According to DFT (PBE), TaNi2 (#139) has an energy of formation of -0.34 eV per atom.
According to DFT-LDA, AgBiO2 (P4mm) (remark: without LO-TO splitting) has a top optical phonon of 389 cm⁻¹.
According to DFT-LDA, ZnSnO2 (#129) (at 4 GPa) has a volume of 15.5 Å³ per atom.
At the LAK level, ordered In0.5Ga0.5N (#26) (+1.5% uniaxial strain along [010], other dimensions held) shows a computed band gap of 1.13 eV. Measurements on In0.5Ga0.5N (alloy, wurtzite, P63mc) find a band gap of 1.75 eV (film, 295 K, optical absorption).
At the PET-OMat-S (machine-learned potential) level, IrO2 (Pa-3) (-1% biaxial strain in the (111) plane) (remark: without LO-TO splitting) shows a top optical phonon of 694 cm⁻¹. When unstrained IrO2 (rutile, P42/mnm) is measured, the highest zone-centre phonon is 752 cm⁻¹ (Raman scattering).
At the DFT (PBE) level, rock salt indium monotelluride (-3% uniaxial strain along [001], other dimensions held) shows a lowest optical phonon at the zone centre (negative if imaginary) of 73.04 cm⁻¹.
According to SevenNet-l3i5 (machine-learned potential), Sr2SnTiO6 (#123) (started as P4/mmm) has an energy of formation of -2.66 eV per atom.
At the PET-MAD-S 1.6 (machine-learned potential) level, Ni3Cu3Sn2 (#6) (-1% uniaxial strain along [100]) shows an energy relative to the unstrained cell of 0.449 meV/atom and a uniaxial stress, positive in tension of -1.141 GPa.